Simulation summary

When trigonal HfPt$_{4}$Se$_{9}$Te (P3m1, no. 156) (+0.8% biaxial strain in the (0001) plane) is calculated with DFT (LDA), the density of states within about 0.4 eV of the Fermi level is 0.294 states/eV per atom.
We ran PBEsol+DMFT on cubic CoTe$_{2}$ (Pa-3, no. 205) and found that its largest lasting moment of a d shell in the paramagnet is 0.357 μB, its largest instantaneous moment of a d shell is 1.396 μB and its mass enhancement of the quasiparticles is 1.535.
When tetragonal CuAlCl$_{4}$ (I-4, no. 82) is calculated with DFT-r2SCAN, the volume is 24.9 Å³ per atom. In experiments on CuAlCl4 (Pna21), the volume is 25.06 Å³/atom (293 K, diffraction).
We ran HSE06+D3(BJ) on InAlSe2Te (Cm) (-1.6% biaxial strain in the (001) plane) and found that its calculated band gap is 0.00 eV.
We ran DFT-PBEsol on HgTe (P3221) (+1% biaxial strain in the (11-20) plane) (remark: without LO-TO splitting) and found that its top optical phonon is 164 cm⁻¹. In experiments on HgTe (zinc blende, F-43m), the highest zone-centre phonon is 116 cm⁻¹ (film, 1.5 K, resonant Raman scattering).
When TaZr3Mo3Al (R3) is calculated with SCAN, the calculated band gap is 0.00 eV.
When cubic LiYPtPb (F-43m, no. 216) (on the lattice of LiYPtSn) is calculated with DFT-HSE06, the calculated band gap is 0.92 eV.
When hexagonal AlB$_{2}$ (P6/mmm, no. 191) is calculated with PET-OMAD-S (machine-learned potential), the bulk modulus is 185 GPa. As measured, it has a bulk modulus of 170 GPa.
We ran MACE-MPA-0 (machine-learned potential) on hexagonal Sc$_{3}$GaN (P6$_{3}$/mmc, no. 194) (remark: without LO-TO splitting) and found that its top optical phonon is 594 cm⁻¹.
We ran DFT-PBEsol on rhombohedral SrBaAsCl (R3m, no. 160) and found that its mean electron mass is 0.44 electron masses.
We ran DFT-PBEsol on SnSSe (I212121) and found that its volume is 29.0 Å³ per atom.
We ran DFT-r2SCAN on cubic RuNiMgGa (F-43m, no. 216) (on the lattice of RuNiZnGa) (remark: without LO-TO splitting) and found that its top optical phonon is 363 cm⁻¹.
We ran DFT-PBEsol on trigonal CaMg$_{2}$Sb$_{2}$ (P-3m1, no. 164) and found that its calculated smallest direct gap is 1.363 eV.
When tetragonal MgSn$_{8}$ (I4/mmm, no. 139) (on the lattice of MgIn8) is calculated with DFT-HSE06 (remark: doubtful), the density of states within about 0.2 eV of the Fermi level is 0.497 states/eV per atom.
When PbSiTeO6 (P312) is calculated with DFT-PBEsol, the elastic Debye temperature is 418.9 K.
When triclinic Bi$_{4}$O$_{7}$ (P-1, no. 2) (-3% biaxial strain in the (100) plane) is calculated with r2SCAN+D4, the mean electronic relative permittivity is 6.262 and the long-wavelength refractive index (mean over directions) is 2.502.